Rh3Ge [No. 140]; r2SCAN meta-GGA; atomic volume 13.9 Å³ per atom
MnSb2O6 (manganese(II) antimonate) [No. 162]; r²SCAN+U; atomic volume 12.2 Å³ per atom [measured: volume = 12.16 Å³/atom (298 K, diffraction)]
Ge2Te3 [No. 12]; r²SCAN+rVV10; atomic volume 35.3 Å³ per atom
spinel CdAl2O4 [Fd-3m]; r2SCAN meta-GGA; atomic volume 10.5 Å³ per atom
C16 Zr2Ni [No. 140], no spin; r2SCAN meta-GGA; atomic volume 18.3 Å³ per atom [measured: Zr2Ni (I4/mcm): volume = 18.47 Å³/atom (diffraction)]
ordered SiTe0.75Se0.25 [No. 13]; r²SCAN+rVV10; atomic volume 23.8 Å³ per atom
CaMgF4 [No. 36]; r2SCAN meta-GGA; atomic volume 12.3 Å³ per atom
LiAlTiO4 [No. 95]; r2SCAN meta-GGA; atomic volume 9.7 Å³ per atom